Calculated properties

crystal, space group, theory, remark, formation energy from the elements [eV per atom], experimental value
Ti4Fe3Co, Im-3m, GGA-PBE, -, -0.4, -
Mg3ZnSn2Si2N8, C2, vdW-DF2, doubtful: it includes the strain energy of another functional's geometry, -0.8, -
YAlO3, R-3c, GGA-PBEsol, -, -3.4, "YAlO3 (perovskite, Pnma): formation enthalpy = -1813.4 kJ/mol, or -3.7589 eV/atom (298 K)"
TiMo3C2N2, P-3m1, GGA-PBEsol, -, -0.6, -
Ni2Al5, P63/mmc, GGA-PBEsol, -, -0.4, -
Ni6CuIn5, Pmm2, r²SCAN, doubtful: it includes the strain energy of another functional's geometry, -0.1, -
CsKAgBiI6, F-43m, WC, doubtful: it includes the strain energy of another functional's geometry, -1.0, -
Sn3PtSe8, C2/m, vdW-DF-cx, doubtful: it includes the strain energy of another functional's geometry, -0.4, -
W2CoIr3, R-3m, PET-OMat-S (machine-learned potential), not the ground state, 0.1, -
ordered Ga0.4In0.6As, R3m, DFT-LDA, doubtful: it includes the strain energy of another functional's geometry, -0.2, -
TaNbP2, Pc, GGA-PBE, doubtful: it includes the strain energy of another functional's geometry, -1.0, -
rutile-type chromium dioxide, -, GGA-PBEsol, -, -2.0, "formation enthalpy = -599 kJ/mol (298 K, thermochemical tables)"
RhCuAl2, P4/mmm, GGA-PBEsol, doubtful: it includes the strain energy of another functional's geometry, -0.6, -
In2GaAlSbAs3, Cm, GGA-PBE, -, -0.2, -
Sc2Se2Te, R-3m, rev-vdW-DF2, doubtful: it includes the strain energy of another functional's geometry, -1.5, -
SnGeSb4Te8, Cm, rev-vdW-DF2, -, -0.1, -